Simulation summary

compound; space group; experimental value; functional; remark; cell volume per atom [Å^3/atom]
Cd8SeTe7; R3m; -; MACE-MPA-0 (machine-learned potential); -; 36.0
cubic Cr; Im-3m; volume 11.99 Å³/atom (diffraction); optPBE-vdW; -; 11.6
tetragonal NpMn2Si2; P4/mmm; -; r2SCAN; doubtful; 16.1
orthorhombic CsAuO; Cmcm; CsAuO (I4/mmm): volume 26.54 Å³/atom (diffraction); PBEsol; -; 29.7